DFT results

DFT (r2SCAN) gives antifluorite Rb2O (Fm-3m) a volume of 26 Å³ per atom. In the lab, it shows a volume of 25.52 Å³/atom (diffraction). r2SCAN+rVV10 gives trigonal HSi (P-3m1, no. 164) a volume of 16 Å³ per atom. In the lab, HSi (P-3m1) shows a volume of 17.15 Å³/atom (diffraction). r2SCAN+rVV10 predicts that RbLi2Sb (Pmmn) has a volume of 29 Å³ per atom. DFT (r2SCAN) gives Ag2Cr2O7 (P-1) a volume of 13 Å³ per atom. In experiments on it, the volume is 13.74 Å³/atom (diffraction).